DFT results

antifluorite K₂Se by PBE → Hill shear modulus 8.58 GPa, modulus of elasticity (Hill average) 21.89 GPa, elastic stiffness c11 29.42 GPa, elastic stiffness c12 9.69 GPa, elastic stiffness c44 7.76 GPa
hcp Pt (P63/mmc), (10-10) surface, 9.6 Å film by PET-MAD-S 1.6 (machine-learned potential) → surface energy γ 1.21 J/m2 [expt.: Pt (Fm-3m): mean surface energy 2.28 J/m² (polycrystal)]
MoN (P63/mmc) by LAK → N(E) within ~0.4 eV of EF 0.401 states/eV per atom
Au, (311) film, thickness ≈ 9 Å by PBE → calculated bandgap 0.00 eV
C54 TiGe₂(001) surface (Fddd), film thickness 10.9 Å by PBE (remark: doubtful: it includes the strain energy of another functional's geometry) → surface energy γ 1.46 J/m2
TiO2 (P3221) by PBEsol → volume per atom 19.7 Å3/atom [expt.: TiO2 (P42/mnm): volume 10.41 Å³/atom (diffraction)]
monoclinic ordered Ga₀.₅Al₀.₅(100) surface (C2/m), film thickness 9.5 Å by PBEsol → calculated bandgap 0.00 eV
CsMnSb (P4/nmm), Sn substituting for Sb, 1 in 8 by PBE → calculated largest energy gap near the Fermi level 0.439 eV, calculated E_LUMO − E_HOMO 0.000 eV
tetragonal SnTaBa₂O₆ (P4/mmm) by r2SCAN+rVV10+SOC → N(E) within ~0.4 eV of EF 0.150 states/eV per atom
rhombohedral BiSbSe₃ (R3m) by PBE+D3(BJ) → Hill shear modulus 28.02 GPa, modulus of elasticity (Hill average) 69.90 GPa, elastic stiffness c11 95.60 GPa, elastic stiffness c12 25.47 GPa, elastic stiffness c13 31.67 GPa, elastic stiffness c33 56.30 GPa
tetragonal NiTiSi₂ (P4/mmm), neutral titanium vacancy (V_Ti), simulation box of 32 atoms by PBEsol → N(E) within ~0.4 eV of EF 0.514 states/eV per atom
hexagonal LaIBr (P6̄m2), neutral iodine vacancy (V_I), vs. pure elements, 24 atoms/cell by PET-OMat-S (machine-learned potential) (remark: doubtful: it includes the strain energy of another functional's geometry) → formation energy E_f 3.01 eV
HfSSe (P21/m), sheet, 2 layers by r2SCAN+D3(BJ) → harmonic average of the effective mass of holes over crystal directions 0.227 mₑ
orthorhombic Al₂In₄B₂SbAs₇ (Amm2) by HSE06 (remark: doubtful: it includes the strain energy of another functional's geometry) → energy relative to the composition-weighted average of In₂AlBSb₄ and In₂AlBAs₄ in their Pmm2 forms -10.05 meV per atom
tetragonal WAlGaO₆(100) surface (P4̄2₁m), film thickness 9.2 Å by PBE → surface energy γ 0.96 J/m2
trigonal ordered Mg₀.₅Zn₀.₅Se (P3m1), neutral selenium vacancy (V_Se) (next to 1 Mg and 3 Zn), simulation box of 36 atoms by r²SCAN → calculated largest energy gap near the Fermi level 1.725 eV, calculated E_LUMO − E_HOMO 1.725 eV
trigonal NbTaC (P3m1), neutral tantalum interstitial (Taᵢ), vs. pure elements, 27 atoms/cell by PBEsol → formation energy E_f 6.96 eV
HfSiSe (P4/nmm), Br substituting for Se, under -1% of biaxial strain in the (001) plane, 1 in 16 by PW91 (remark: doubtful: it includes the strain energy of another functional's geometry) → substitution energy 0.92 eV
t-NbLaO₄(001) surface, film thickness 8.6 Å by PBEsol → EA 2.95 eV
triclinic ordered Na₀.₅Li₀.₅Ag₄Cl₅ (P1̄) by GFN1-xTB (tight binding) (remark: doubtful: it relaxed to a cell whose proportions differ from the given one's by over 8%) → compression modulus 48 GPa
rhombohedral ordered PbS₀.₅Se₀.₅(112̄0) surface (R3̄m), film thickness 6.5 Å by SevenNet-l3i5 (machine-learned potential) → surface energy γ 0.50 J/m2
rock-salt AgCl(001) surface, film thickness 8.4 Å by r²SCAN → EA 4.13 eV [expt.: AgCl (Fm-3m): electron affinity 3 eV]
ScInN2 (R-3m), Hf substituting for Sc, 1 in 7 by PBEsol → unit cell dimension a 3.246 Å, c-axis length 15.70 Å, average nearest-neighbor distance at the 6-coordinate dopant site 2.212 Å, relative change in volume per atom 0.534 %
orthorhombic ordered Si₀.₇₅Ge₀.₂₅ (Imm2) by SevenNet-0 (machine-learned potential) → volume per atom 21.3 Å3/atom
AuCuSb2 (P-3m1) by PBE → elastic stiffness c13 57.75 GPa, elastic stiffness c33 127.5 GPa, elastic stiffness c44 23.49 GPa, polycrystalline Poisson's ratio ν (Hill average) 0.384, longitudinal wave speed cL in a polycrystal 3.384 km s⁻¹, transverse sound velocity vt of the polycrystalline aggregate 1.467 km s⁻¹
orthorhombic TiSi(010) surface (Cmmm), film thickness 8.2 Å by WC (remark: doubtful: it includes the strain energy of another functional's geometry) → surface energy γ 1.38 J/m2
rhombohedral Ti₄C₃N (R3̄m), neutral nitrogen vacancy (V_N), simulation box of 32 atoms by PBE → N(E) within ~0.4 eV of EF 0.239 states/eV per atom
tetragonal Cu₂Co (I4/mmm) by PBEsol → lowest q = 0 optical phonon frequency ν_opt (minus sign if imaginary) 154.6 cm-1
rutile SnO₂(001) surface (P4₂/mnm), film thickness 8.0 Å by PBE → EA 5.81 eV [expt.: SnO2 (P42/mnm): electron affinity 4.8 eV]
CsO3Cl (Pmn21) by PBE → E_form -0.76 eV/atom [expt.: CsO3Cl (hexagonal, R3m): formation enthalpy -407 kJ/mol]
orthorhombic PtRuO₄ (Cmmm), neutral oxygen vacancy (V_O) (next to 1 Pt and 2 Ru), vs. pure elements, 24 atoms/cell by PBEsol → formation energy E_f 2.90 eV
PdNiGe2 (Pmn21), (100) surface, 7.0 Å film by PBEsol → surface energy γ 1.48 J/m2